Calculated properties

Ta3WCo8 (P3m1), Hf substituting for Ta (next to 12 Co, 1 Ta and 3 W), 1 in 9; DFT-r2SCAN; substitution energy: -0.13 eV
Ruddlesden-Popper Sr2TiO4 (I4/mmm); DFT-HSE06; lattice constant a: 3.882 Å; lattice constant c: 12.54 Å; density: 5.044 g/cm³; mean distance to the nearest neighbour: 2.103 Å; shortest distance between two atoms: 1.941 Å; vs measured: a = 3.884, c = 12.6 Å (K2MgF4 type), density = 4.7 g/cm³
In5GaN3PAs2 (Cm, no. 8); DFT-r2SCAN; density of states within about 0.4 eV of the Fermi level: 0.102 states/eV per atom; energy of mixing from In6N3PAs2 and Ga6N3PAs2 in the P31m structure: -44.25 meV/atom
Y3Ru3Ga8 (C2/m); optB88-vdW; density of states within about 0.4 eV of the Fermi level: 0.527 states/eV per atom
Sc5Rh2Au (Fmmm, no. 69); r2SCAN-L; density of states within about 0.4 eV of the Fermi level: 0.937 states/eV per atom
Pd7Cu (Fm-3m, no. 225), V_Pd^× (next to 12 Pd), Pd-rich environment, 32 atoms per supercell; TM (remark: doubtful: it includes the strain energy of another functional's geometry); defect formation energy: 1.71 eV
TaMo (C2/m, no. 12), (100) face, 15.9 Å thin film; DFT (LDA); work function: 4.21 eV
KRhSe2 (P-3m1, no. 164), (11-20) face, 9.6 Å thin film; DFT-HSE06; ionization energy: 4.07 eV
Cu5Se2O (P21/m), P substituting for Se, 1 in 8; SG4; density of states within about 0.4 eV of the Fermi level: 0.377 states/eV per atom
Y2RuCo (Fm-3m, no. 225), (110) face, 7.1 Å thin film; HSE12s; density of states within about 0.2 eV of the Fermi level: 0.599 states/eV per atom; spin polarisation near the Fermi level: -19.65 %; largest spin moment on one atom: 1.912 μB
K2CdGeSe4 (I-42m, no. 121); PBEsol+D3(BJ) (remark: doubtful); hole mass (harmonic mean over directions): 0.915 m_e
Ba2ZrTiO6 (Fm-3m, no. 225); r2SCAN50; calculated widest gap near the Fermi level: 7.356 eV; calculated gap between filled and empty levels: 7.356 eV; vs measured: Ba2ZrTiO6 (alloy, Pm-3m): band gap = 3.3 eV (diffuse reflectance)
CaCo2B2N (I4/mmm, no. 139), (100) face, 3.4 Å thin film; HSE12s; calculated band gap: 0.00 eV
MnFe2Ge, (110) film, about 8 Å thick, with Ru for the outermost Fe; DFT-r2SCAN (remark: doubtful); work function: 4.68 eV
Y2ScAlO6 (P2_1/c, no. 14), (010) face, 5.5 Å thin film; DFT-r2SCAN; surface energy: 1.49 J/m2
TiNbCAs (P-3m1, no. 164), (11-20) face, 4.9 Å thin film; DFT-r2SCAN; surface energy: 2.28 J/m2